{"formula": "GaZnPS", "sg": "R3m", "xc": "r2SCAN", "formation energy per atom [eV per atom]": -0.73}
{"formula": "InPdLa", "sg": "P-62m", "case": "neutral La monovacancy, La-rich", "xc": "r2SCAN", "energy of formation [eV]": 3.29}
{"formula": "AlYO3", "sg": "P6_3cm", "experiment": "AlYO3 (P63/mmc): volume 12.34 Å³/atom (diffraction)", "xc": "r2SCAN", "volume per atom [Å^3/atom]": 11.7}
{"formula": "alpha-PbO2-type SnO2", "sg": "Pbcn", "experiment": "SnO2 (Pbcn): band gap 3.74 eV (film, optical transmission); SnO2 (cassiterite, P42/mnm): density 6.95 g/cm³ (single crystal)", "xc": "HSE06", "calculated min. direct gap [eV]": 3.22, "ρ [g/cm^3]": 7.07, "signed distance to the hull of all other phases (positive above) [meV per atom]": 19}
{"formula": "Pt7Ge (211)", "sg": "Fm-3m", "xc": "r2SCAN", "γ_surf [J m⁻²]": 1.64}
{"formula": "InBa3As3", "sg": "Pnma", "xc": "HSE06", "calculated energy band gap [eV]": 1.05}
{"formula": "Ca2SnO4", "sg": "Pbam", "xc": "r2SCAN+rVV10", "effective mass of electrons [m₀]": 0.39}
{"formula": "InRh2Te (11-1)", "sg": "P2_1/c", "xc": "r2SCAN", "γ_surf [J m⁻²]": 1.00}
{"formula": "Mg2Fe2Ti2VO24P5", "sg": "P1", "xc": "r2SCAN+U", "maximum local magnetic moment [μB]": 3.98, "J_s [T]": 0.00, "energy of the lowest non-ferromagnetic order relative to the ferromagnetic state [meV per magnetic atom]": -15}
{"formula": "NaGaP", "sg": "C2/m", "xc": "r2SCAN+rVV10", "shear elastic modulus [GPa]": 23, "Young's modulus of elasticity [GPa]": 57}
{"formula": "SrMgSn", "sg": "Pnma", "case": "(100) surface, slab: large", "xc": "BEEF-vdW, on RPBE's structures", "ΔE_ads of H* (DFT, BEEF-vdW) [eV]": -0.23}
{"formula": "InPt2SrGe", "sg": "P4/nmm", "case": "neutral In monovacancy", "xc": "r2SCAN", "change in net magnetic moment per vacancy [μB]": 0.00}
{"formula": "SnZr2C MAX phase", "xc": "r2SCAN", "surface energy γ of the lowest-energy face in its most stable termination [J m⁻²]": 1.31, "WF of the most easily formed facet in its most stable termination [eV]": 5.15}
{"formula": "Zr2Si (332)", "sg": "I4/mcm", "xc": "r2SCAN+rVV10", "WF [eV]": 3.99}
{"formula": "HoAgTe2", "sg": "P-421m", "xc": "a search for surface states (r2SCAN+rVV10)", "remark": "4f levels left out", "calculated extent of unoccupied surface states into the band gap [eV]": 0.00, "calculated extent of occupied surface states into the band gap [eV]": 0.00, "calculated combined extension of occupied and unoccupied surface states into the gap [eV]": 0.00}
{"formula": "InY3", "sg": "P6_3/mmc", "xc": "r2SCAN+rVV10", "ρ [g/cm^3]": 5.51, "signed distance to the hull of all other phases (positive above) [meV per atom]": 19, "cohesive energy of the solid [eV per atom]": 4.28, "Fermi-level density of states [per eV per atom]": 0.77}
{"formula": "MoHf7Cr8F48", "sg": "I4/mmm", "xc": "r2SCAN+U", "calculated energy band gap [eV]": 0.00}
{"formula": "Ti3GeO8 (011)", "sg": "C222", "xc": "r2SCAN", "γ_surf [J m⁻²]": 0.99}
{"formula": "chalcopyrite AlAgSe2 (102)", "xc": "r2SCAN", "γ_surf [J m⁻²]": 0.46}
{"formula": "Na2ICl", "sg": "R-3m", "xc": "r2SCAN+rVV10", "formation energy per atom [eV per atom]": -1.77}
{"formula": "InSiSe3", "sg": "P-31m", "xc": "optB86b-vdW", "ρ [g/cm^3]": 5.03, "signed distance to the hull of all other phases (positive above) [meV per atom]": -49}
{"formula": "In2Ir4EuGe4", "sg": "I-42m", "experiment": "band gap 0.26 eV (optical)", "xc": "HSE06", "calculated energy band gap [eV]": 0.34}
{"formula": "Au9Hf (113)", "sg": "C2/m", "xc": "PET-MAD, on structures that it relaxed and DFT didn't", "remark": "on (113), with the saddle 0.74 eV below the gas", "MLIP activation barrier E_a for H2O dissociation from the gas phase at MLIP-optimized geometries [eV]": 0.00}
{"formula": "Ti3SbN", "sg": "Cmcm", "xc": "r2SCAN", "shear elastic modulus [GPa]": 62, "Young's modulus of elasticity [GPa]": 165}
{"formula": "monoclinic LaPO4", "xc": "an estimate of Ce³⁺'s light (PBEsol ΔSCF and a learned potential's force constants)", "estimated ΔE_Stokes(Ce³⁺) [eV]": 0.80, "estimated FWHM of each of the two Ce³⁺ emission bands at 300 K [meV]": 349}
{"formula": "Ba3Ge2S7", "sg": "P2_1/c", "xc": "an optimally tuned hybrid (PBE-based, with a spin-orbit correction)", "calculated E_g^dir − E_g (optimally tuned hybrid) [eV]": 0.14}
{"formula": "In2Pd3La", "sg": "P6/mmm", "xc": "r2SCAN", "bulk modulus B [GPa]": 107}
{"formula": "NiTa2P", "sg": "P2_1/m", "xc": "r2SCAN", "ρ [g/cm^3]": 13.18, "signed distance to the hull of all other phases (positive above) [meV per atom]": -1, "cohesive energy of the solid [eV per atom]": 6.71, "Fermi-level density of states [per eV per atom]": 0.43}
{"formula": "Ga2Ca3Ge3 (100)", "sg": "Pnma", "xc": "r2SCAN", "WF [eV]": 3.33}
{"formula": "A15 W (100)", "experiment": "W (Im-3m): mean surface energy 2.8 J/m² (crystal-vapor)", "xc": "r2SCAN", "γ_surf [J m⁻²]": 3.63}
{"formula": "Al16CuAg15Se8S24", "sg": "P1", "xc": "r2SCANh", "total magnetic moment per atom [μB/atom]": 0.00}
{"formula": "Sn5Rh3Y2", "sg": "Cmc2_1", "experiment": "volume 20.57 Å³/atom (diffraction)", "xc": "r2SCAN+rVV10", "volume per atom [Å^3/atom]": 20.8}